crystal & space group & system & measured & functional & remark & result \\
\hline
tetragonal HfSiO & P4/nmm & - & - & DFT (PBEsol) & doubtful & density of states within about 0.2 eV of the Fermi energy 0.164 states/eV per atom \\
orthorhombic GaAlNAs & Pmm2 & with the lattice vectors of GaAlNSb & - & PBE+D3(BJ) & - & density of states within about 0.2 eV of the Fermi energy 0.275 states/eV per atom; mean Fermi velocity ⟨v$_F$⟩ 7.323 10⁵ m/s \\
trigonal AuIn$_2$ & P-3m1 & with the lattice vectors of CuIn$_2$ & - & DFT (PBE) & - & density of states within about 0.2 eV of the Fermi energy 0.321 states/eV per atom; mean Fermi velocity ⟨v$_F$⟩ 11.12 10⁵ m/s \\
trigonal InGa$_2$SbAs$_2$ & P3m1 & - & - & DFT (PBE) & doubtful & density of states within about 0.2 eV of the Fermi energy 0.026 states/eV per atom \\
cubic MnCo$_3$ & Pm-3m & with the lattice vectors of MnZn$_3$ & unstrained Co0.75Mn0.25 (alloy, Fm-3m): ordered moment = 0.6 μB (for Co, average moment) & DFT (PBEsol) & - & density of states within about 0.2 eV of the Fermi energy 1.702 states/eV per atom; mean Fermi velocity ⟨v$_F$⟩ 2.162 10⁵ m/s; spin polarisation near the Fermi level -59.00 %; maximum atom-resolved spin moment 3.283 μB \\
CeOTe & P3m1 & - & - & DFT (PBE) & doubtful & density of states within about 0.2 eV of the Fermi energy 0.727 states/eV per atom; spin polarisation near the Fermi level 29.97 % \\
rhombohedral MgFeO$_2$ & R-3m & +2% uniaxial deformation along [1-100] & - & optB86b-vdW & - & density of states within about 0.2 eV of the Fermi energy 0.466 states/eV per atom; mean Fermi velocity ⟨v$_F$⟩ 1.921 10⁵ m/s; spin polarisation near the Fermi level -100 %; maximum atom-resolved spin moment 3.550 μB \\
tetragonal barium iron niobate & P4/mmm & under biaxial strain of +1.6% in the (001) plane & - & DFT (PBEsol) & - & density of states within about 0.2 eV of the Fermi energy 0.270 states/eV per atom; spin polarisation near the Fermi level -38.64 %; maximum atom-resolved spin moment 3.428 μB; elastic strain energy 5.857 meV per atom; average in-plane stress (tensile positive) 4.556 GPa \\
orthorhombic chromium monoboride & - & +2% [010] uniaxial strain, lateral dimensions fixed & - & DFT (PBEsol) & - & density of states within about 0.2 eV of the Fermi energy 0.686 states/eV per atom; mean Fermi velocity ⟨v$_F$⟩ 3.331 10⁵ m/s; elastic strain energy 6.078 meV per atom; σ$_{uniaxial}$ (tensile > 0) 11.77 GPa \\
ZrSnSe$_4$ & - & sheet & - & DFT (LDA) & - & density of states within about 0.2 eV of the Fermi energy 0.209 states/eV per atom \\
trigonal TiWS$_3$Te & P3m1 & - & - & PBE+D3(BJ) & - & density of states within about 0.2 eV of the Fermi energy 0.589 states/eV per atom; spin polarisation near the Fermi level 39.98 %; maximum atom-resolved spin moment 0.265 μB \\
monoclinic Ni$_2$PAs & C2/m & (100)-plane biaxial strain: +2.4%, cell clamped out of plane & - & DFT (PBEsol) & - & density of states within about 0.2 eV of the Fermi energy 0.487 states/eV per atom; elastic strain energy 16.64 meV per atom; average in-plane stress (tensile positive) 8.017 GPa \\